DFT results

Calculations on zinc(II) oxide (ZnO) (I4/m) with DFT-r2SCAN yield an energy of formation of -1.5 eV/atom. Measurements on ZnO (wurtzite, P63mc) find a formation enthalpy of -350 kJ/mol, or -1.81 eV/atom (300 K).
With TM, we obtain for Co3Nb (Pmmn) (remark: doubtful: it includes the strain energy of another functional's geometry) an energy of formation of -0.1 eV/atom. When Co3Nb (phase not stated) is measured, the formation enthalpy is -14.1 kcal/mol (298 K).
With DFT-PBEsol, we obtain for Mg4SiGe3P2As6 (P1) an energy of formation of -0.3 eV/atom.
With DFT-PBEsol, we obtain for Ag2K2Te4Zr (C222) an energy of formation of -0.7 eV/atom.
Calculations on ordered Sc0.4In0.4Ga0.2N (C2/m) with DFT-r2SCAN yield an energy of formation of -0.8 eV/atom.
With PBEsol+D3, we obtain for O9SiSn2Zn3 (C2) (remark: doubtful: it includes the strain energy of another functional's geometry) an energy of formation of -1.7 eV/atom.
With DFT-r2SCAN, we obtain for Cu3Ni7 (C2/m) an energy of formation of 0.1 eV/atom.
With DFT-PBEsol, we obtain for Al8CoRhRu6 (Cmmm) an energy of formation of -0.7 eV/atom.
Calculations on AsIn5NP3 (Cm) with r²SCAN+D3(BJ) yield an energy of formation of -0.2 eV/atom.
With PET-OMat-S (machine-learned potential), we obtain for CoNi3Rh2Zr2 (F222) an energy of formation of -0.5 eV/atom.
Calculations on a sheet of ISi2Te2 (P-1) (1 layer) with r²SCAN+D3(BJ) yield an energy of formation of -0.2 eV/atom.
Calculations on barium silicide (BaSi2) (Pnma) with PET-OMat-S (machine-learned potential) yield an energy of formation of -0.3 eV/atom. In experiments on it, the formation enthalpy is -140 kJ/mol (powder, Knudsen effusion vapour pressures).
Calculations on Sc4SbS2 (Cmcm) with PET-MAD-S 1.6 (machine-learned potential) yield an energy of formation of -1.6 eV/atom.
Calculations on MgVN2 (R-3m) with SCAN+rVV10 (remark: doubtful: it includes the strain energy of another functional's geometry) yield an energy of formation of -1.3 eV/atom.
Calculations on AgAl2Au2Ca (P-3m1) with TM (remark: doubtful: it includes the strain energy of another functional's geometry) yield an energy of formation of -0.4 eV/atom.
With MS1, we obtain for ordered Al0.375In0.625P (C2/m) (remark: doubtful: it includes the strain energy of another functional's geometry) an energy of formation of 0.0 eV/atom.